{"compound": "zinc-blende CdTe", "space_group": "F-43m", "system": "+4.5% shear strain between [001] and [110]", "experiment": "unstrained CdTe (F-43m): band gap 1.44 eV", "method": "DFT-LDA", "computed energy band gap [eV]": 0.49}
{"compound": "NaAgF2", "space_group": "No. 194", "method": "HSE", "remark": "doubtful: it includes the strain energy of another functional's geometry", "E_f [eV atom⁻¹]": -1.95}
{"compound": "HgIn2PbBr4", "space_group": "No. 12", "method": "optB88-vdW", "orientationally averaged effective hole mass (harmonic average) [m0]": 0.598}
{"compound": "Sr2CuPdAl6", "space_group": "Amm2", "method": "GGA-PBEsol", "bulk modulus B [GPa]": 72}
{"compound": "ordered Ta0.5Nb0.5Mo", "space_group": "No. 225", "method": "SevenNet-l3i5 (machine-learned potential)", "bulk modulus B [GPa]": 222}
{"compound": "Co2Ge2STe3", "space_group": "R3m", "method": "GGA-PBEsol", "remark": "without LO-TO splitting", "highest phonon wavenumber at q = 0 (without LO–TO splitting) [cm-1]": 327}
{"compound": "InAl3P2Sb2", "space_group": "No. 115", "method": "r²SCAN", "V/N [Å³ per atom]": 26.1}
{"compound": "RbNaBr2", "space_group": "P4/nmm", "method": "PET-MAD-S 1.6 (machine-learned potential)", "V/N [Å³ per atom]": 36.5}
{"compound": "Zn2Hg4Se5Te", "space_group": "No. 156", "method": "GGA-PBEsol", "bulk modulus B [GPa]": 51}
{"compound": "BaAgGa", "space_group": "No. 129", "method": "SOGGA", "E_f [eV atom⁻¹]": -0.29}
{"compound": "Bi2InO4F", "space_group": "No. 12", "method": "DFT-LDA", "remark": "doubtful: it includes the strain energy of another functional's geometry", "E_f [eV atom⁻¹]": -1.84}
{"compound": "Pt2Au", "space_group": "No. 71", "method": "EAM (force field)", "V/N [Å³ per atom]": 15.6}
{"compound": "Mn2FeZn", "space_group": "No. 123", "method": "HSE", "remark": "doubtful: the cell isn't fully relaxed", "electronic density of states near the Fermi level (within about 0.2 eV) [states/eV per atom]": 0.471, "DOS spin polarization near E_F [%]": -45.30, "maximum spin magnetic moment on a single atom [μB]": 3.978}
{"compound": "Ni2Al", "space_group": "No. 36", "system": "at 10 GPa", "method": "GGA-PBEsol", "lowest optical phonon frequency at Γ (imaginary shown as negative) [cm-1]": 85.30}
{"compound": "Pd3Rh", "space_group": "Pm-3m", "method": "RPA@r²SCAN", "E_f [eV atom⁻¹]": 0.06}
{"compound": "NbNi2", "space_group": "No. 69", "method": "SG4", "V/N [Å³ per atom]": 12.8}